kesterite Cu2ZnGeS4 in I-4 / HSE / computed least direct gap: 2.00 eV; vs observed: band gap = 2.25 eV (single crystal, spectroscopic ellipsometry at room temperature)
InSb$_{2}$Se$_{4}$Br in C2/m, No. 12, structure from r2SCAN with the rVV10 vdW correction / G₀W₀@r2SCAN / computed band gap: 1.71 eV; vs observed: band gap = 1.35 eV (UV-vis diffuse reflectance)
K2Mg(CO3)2 in R-3m / BLYP / elastic constant C33: 45.2 GPa / elastic constant C44: 13.4 GPa / elastic constant C66: 45.7 GPa
rhodium triarsenide in Im$\bar{3}$, No. 204 / r2SCAN+D3 / formation energy: -0.51 eV per atom